We ran MACE-MPA-0 (machine-learned potential) on rhombohedral RuCoSi4 (R-3m) (remark: doubtful: it relaxed to a cell whose proportions differ from the given one's by over 8%; without LO-TO splitting) and found that its top zone-centre optical mode is 334 cm-1.
Experimentally, As (Cmce) has a highest zone-centre phonon of 254.5 cm⁻¹ (295 K, Raman). When orthorhombic arsenic is calculated with LDA (remark: without LO-TO splitting), the top zone-centre optical mode is 250 cm-1.
We ran PET-MAD-S 1.6 (machine-learned potential) on orthorhombic ordered Sn0.5Ge0.5O2 (Cmmm) (-1.5% uniaxial deformation along [010]) (remark: without LO-TO splitting) and found that its top zone-centre optical mode is 823 cm-1.
When tetragonal BaCu2PBr (I4mm) is calculated with PET-OMAD-S (machine-learned potential) (remark: without LO-TO splitting), the top zone-centre optical mode is 386 cm-1.
When tetragonal Pt2Cu3Al5 (P4/mmm) is calculated with EAM (force field) (remark: doubtful: it relaxed to a cell whose proportions differ from the given one's by over 8%; without LO-TO splitting), the top zone-centre optical mode is 301 cm-1.
Experimentally, unstrained CaSe (Fm-3m) has a highest zone-centre phonon of 168 cm⁻¹ (single crystal, infrared reflection). When rock-salt CaSe (Fm-3m) (+2.25% shear strain between [001] and [110]) is calculated with PBEsol (remark: without LO-TO splitting), the top zone-centre optical mode is 183 cm-1.
When orthorhombic PbSn3Ge4 (Amm2) is calculated with SevenNet-0 (machine-learned potential) (remark: without LO-TO splitting), the top zone-centre optical mode is 188 cm-1.
When monoclinic Ga4SnO8 (C2/m) is calculated with GFN1-xTB (tight binding) (remark: without LO-TO splitting), the top zone-centre optical mode is 647 cm-1.
We ran PET-OMAD-S (machine-learned potential) on Zr3Ta2Nb2N7 (R3m) (remark: without LO-TO splitting) and found that its top zone-centre optical mode is 601 cm-1.
In the lab, BiSbSe2Te (R3m) shows a highest zone-centre phonon of 186.6 cm⁻¹ (5 K, polarised Raman scattering). We ran LDA on rhombohedral BiSbSe2Te (R3m) (remark: without LO-TO splitting) and found that its top zone-centre optical mode is 181 cm-1.
We ran rSCAN on a sheet of CdSe (remark: without LO-TO splitting) and found that its top zone-centre optical mode is 213 cm-1.
We ran PBE on hcp silver (remark: without LO-TO splitting) and found that its top zone-centre optical mode is 155 cm-1.
When trigonal HfZrAlN3 (P3m1) is calculated with SevenNet-l3i5 (machine-learned potential) (remark: without LO-TO splitting), the top zone-centre optical mode is 694 cm-1.
We ran GFN1-xTB (tight binding) on tetragonal V2CN (P4/mmm) (remark: without LO-TO splitting) and found that its top zone-centre optical mode is 489 cm-1.
We ran PBEsol on perovskite-type rubidium niobate (Amm2) (remark: without LO-TO splitting) and found that its top zone-centre optical mode is 593 cm-1.
When monoclinic Cu2PbZrS4 (Pm) is calculated with PET-OMat-S (machine-learned potential) (remark: without LO-TO splitting), the top zone-centre optical mode is 332 cm-1.
When monoclinic ordered Cd0.5Mg0.5Cl2 (C2/m) is calculated with PET-OMAD-S+D3(BJ) (machine-learned potential) (remark: without LO-TO splitting), the top zone-centre optical mode is 304 cm-1.
When tetragonal Rh3PtNi2Al6 (P4mm) is calculated with PET-OMat-S (machine-learned potential) (remark: without LO-TO splitting), the top zone-centre optical mode is 382 cm-1.
We ran PBEsol on hexagonal YSc (P-6m2) (under biaxial strain of +2.4% in the (0001) plane, other dimensions fixed) (remark: without LO-TO splitting) and found that its top zone-centre optical mode is 191 cm-1.
When tetragonal PbTiO2S (P4/mmm) is calculated with MACE-MPA-0+D3(BJ) (machine-learned potential) (remark: without LO-TO splitting), the top zone-centre optical mode is 359 cm-1.
We ran PET-OMat-S (machine-learned potential) on cubic ordered AlAs0.25Sb0.75 (P-43m) (remark: without LO-TO splitting) and found that its top zone-centre optical mode is 341 cm-1.
When trigonal In3PAs2 (P3m1) is calculated with LDA (remark: without LO-TO splitting), the top zone-centre optical mode is 317 cm-1.
When trigonal ordered Ga0.5Al0.5P (P3m1) is calculated with PBE+D3(BJ) (remark: without LO-TO splitting), the top zone-centre optical mode is 442 cm-1.
We ran r2SCAN on a 2D sheet of TaAsCl (uniaxially strained by +3.2% along a shortest lattice vector) (remark: doubtful: the cells may differ in a second way, such as a distortion that only some of them made, so their differences needn't come from the stated change; without LO-TO splitting) and found that its top zone-centre optical mode is 314 cm-1.